Computed values

When PtNiNb (C2/c, no. 15) (under biaxial strain of +4.5% in the (001) plane) is calculated with HSEsol, the calculated energy gap is 0.0 eV.
We ran r2SCAN+SOC on Mg2PbSiBi4 (I-4) and found that its formation energy per atom is 0.0 eV atom⁻¹.
We ran rMS-RPBEl on Cu2AgNi2Pd (Cmmm, no. 65) and found that its volume is 15 Å3/atom.
When ordered Cd0.25Zn0.75S0.75Se0.25 (R3m, no. 160) (+3% [0001]/[11-20] shear strain) is calculated with HSE06 hybrid DFT, the calculated energy gap is 2.3 eV.
When MgZn5O6 (P-3m1) (at 12 GPa) is calculated with mBEEF, the volume is 9 Å3/atom.
We ran TASK on GaAlB2As4 (Cm) and found that its harmonic mean of the directional hole effective masses is 0.204 m0.
When Au8MnTiSc2 (I4/mmm, no. 139) is calculated with PET-OMat-S (machine-learned potential), the min. optical phonon freq. at Γ (imag. as negative) is 45.44 cm-1.
When cubic antiperovskite SnCa3O (-4.5% [111] uniaxial strain) is calculated with DFT (PBEsol), the ΔE vs. the undeformed cell is 18.45 meV atom⁻¹ and the uniaxial stress (+ tensile, − compressive) is -6.053 GPa.
When 1T-palladium diselenide (P-3m1, no. 164) is calculated with r2SCAN+D3(BJ), the volume is 20 Å3/atom. When PdSe2 (Pbca) is measured, the volume is 21.20 Å³/atom (diffraction).
When CdPb2S3 (Immm, no. 71) (under biaxial strain of +1.5% in the (001) plane) is calculated with DD-RSH-CAM, the calculated energy gap is 1.2 eV.
We ran optB88-vdW on Cr5Te (Cmmm) (at 8 GPa) and found that its density of states N(E) averaged over approximately EF ± 0.2 eV is 0.844 states/eV per atom.
When AgLi2Y3 (P4/mmm, no. 123) is calculated with HISS+SOC, the volume is 26 Å3/atom.
We ran optB88-vdW on PtRuW2 (Cmmm, no. 65) and found that its calculated energy gap is 0.0 eV.
When NaLiZrSe3 (C2/m) is calculated with DD-RSH-CAM, the calculated energy gap is 2.2 eV.
When VLi2RbO4 (I-42m, no. 121) is calculated with PET-MAD-S 1.6 (machine-learned potential), the bulk elastic modulus is 55 GPa.
We ran r2SCAN meta-GGA on AlRh2W (I4/mmm, no. 139) and found that its density of states N(E) averaged over approximately EF ± 0.2 eV is 0.841 states/eV per atom, its ⟨vF⟩ is 2.975 10⁵ m/s, its orientationally averaged unscreened plasma frequency is 4.708 eV, its free-carrier plasma energy in the ab plane is 4.984 eV, its c-axis unscreened plasma energy is 4.100 eV and its direction-averaged resistivity scaling figure of merit (ρ0λ) is 8.907 10⁻¹⁶ Ω m².
When Ir2RhSc (P4/mmm, no. 123) is calculated with DFT (PBEsol), the elastic modulus C13 is 199.3 GPa, the elastic modulus C33 is 346.3 GPa, the elastic modulus C44 is 168.0 GPa, the ν (Hill average) is 0.291, the longitudinal wave velocity of the polycrystalline aggregate is 5.253 km/s and the transverse wave speed cT in a polycrystalline solid is 2.850 km/s.
When berndtite (tin disulfide) (P-3m1, no. 164) (under biaxial strain of -4.5% in the (0001) plane) is calculated with r2SCAN+D3(BJ), the unit-cell parameter a is 3.494 Å, the c lattice constant is 6.122 Å, the density is 4.691 g/cm^3, the average nearest-neighbor distance is 2.525 Å, the smallest first-neighbour distance of tin is 2.525 Å and the maximum first-shell bond length around tin is 2.525 Å. Experimentally, unstrained SnS2 (2H, P-3m1) has a = 3.647, c = 5.899 Å. Experimentally, unstrained SnS2 (berndtite, P-3m1) has a density of 4.5 g/cm³ (synthetic).
We ran MS0 on ordered GaAs0.6Sb0.4 (R3m, no. 160) (remark: doubtful: it includes the strain energy of another functional's geometry) and found that its formation energy per atom is -0.2 eV atom⁻¹.
We ran r2SCAN meta-GGA on GaIn5N6 (P3m1, no. 156) and found that its unit-cell parameter a is 3.487 Å, its c lattice constant is 16.98 Å, its density is 6.763 g/cm^3 and its average nearest-neighbor distance is 2.103 Å.
When BaIrZnIn (R3m) is calculated with DFT (PBEsol), the electron-phonon resistivity at 300 K is 48 μΩ-cm.
We ran r2SCAN+rVV10 on Pd2NiTi (P4/mmm, no. 123) and found that its volume is 14 Å3/atom.
We ran MACE-MPA-0 (machine-learned potential) on SnHf4C2Se (P-6m2, no. 187) and found that its elastic modulus C44 is 109.1 GPa, its ν (Hill average) is 0.249, its longitudinal wave velocity of the polycrystalline aggregate is 5.070 km/s, its transverse wave speed cT in a polycrystalline solid is 2.930 km/s and its Debye temperature ΘD from the average sound velocity is 378.4 K.
We ran TM on CuAu2SbSe4 (I-42m, no. 121) and found that its density of states N(E) averaged over approximately EF ± 0.2 eV is 0.465 states/eV per atom.